Task: estimate the r2SCAN+U result for FeVF₆ in Imma.
Answer: V/N 17.4 A^3/atom

Task: estimate the r2SCAN result for Ag₂MnGeS₄ in I4̄.
Answer: enthalpy of formation -0.52 eV/atom

When YTe (Fm-3m) is measured, the volume is 28.57 Å³/atom (diffraction).
Task: estimate the PBE result for YTe in P6₃/mmc.
Answer: V/N 29.4 A^3/atom

Q: What does r2SCANh give for Mg₄ZnO₅ in C2/m?
A: The total magnetic moment per atom is 0.00 Bohr magnetons per atom.

Task: estimate the G0W0 from r2SCAN result for FePdF₅ in P1̄ (start: r²SCAN).
Answer: G0W0 quasiparticle band gap (r2SCAN starting point) 3.77 eV, minimum spin-conserving direct band gap (r2SCAN+G0W0) 4.09 eV, CBM exchange splitting ΔEex (G₀W₀/r²SCAN) 0.28 eV and exchange splitting of the valence band maximum from G₀W₀ on top of r²SCAN 0.37 eV

Task: estimate the r2SCAN+U result for FeTiO₃(OH) in Pc.
Answer: G 98 GPa and Young's modulus (Y) 248 GPa

Q: What does r2SCAN give for SrRuZn₂ in R3̄m (spin polarisation off)?
A: The calculated band-gap energy is 0.00 eV.

Q: What does PBE give for Ba₃SiO₅ in I4/mcm?
A: The calculated band-gap energy is 3.65 eV.

Q: What does r2SCAN+U+rVV10 give for Fe₂RuO₃Cl₄ in Immm?
A: The maximum local magnetic moment is 3.85 μ_B, the spontaneous magnetization is 0.00 T and the lowest energy among non-FM spin configurations, referenced to FM is -115 meV per magnetic atom.

Q: What does r2SCAN+U give for K₂CoBr₄ in P2₁/m?
A: The maximum local magnetic moment is 2.60 μ_B, the spontaneous magnetization is 0.00 T and the lowest energy among non-FM spin configurations, referenced to FM is -1 meV per magnetic atom.

Task: estimate the r2SCAN result for Na₂TcO₃ in C2/m.
Answer: maximum local magnetic moment 1.71 μ_B, spontaneous magnetization 0.00 T and lowest energy among non-FM spin configurations, referenced to FM -41 meV per magnetic atom

Q: What does r2SCAN give for ScPt₆Be₃ in P6₃mc?
A: The V/N is 13.8 A^3/atom.

Task: estimate the r2SCAN result for Ba₃Co₂Si₂F₄ in I4/mmm (spin polarisation off).
Answer: bulk modulus K 73 GPa

Q: What does r2SCAN give for La₃Zn in Pm3̄m?
A: The total magnetic moment per atom is 0.00 Bohr magnetons per atom.

Q: What does r2SCAN give for Lu₂ReOs₃ in P6₃/mmc (spin polarisation off)?
A: The mass per unit volume is 17.57 g/cm³, the cohesion energy is 7.16 eV/atom and the electronic DOS g(EF) is 0.95 per eV per atom.

Q: What does r2SCAN give for Li₂AlRhO₄ in C2/m?
A: The mass per unit volume is 4.95 g/cm³, the ΔE vs. competing phases is 7 meV/atom and the cohesion energy is 5.13 eV/atom.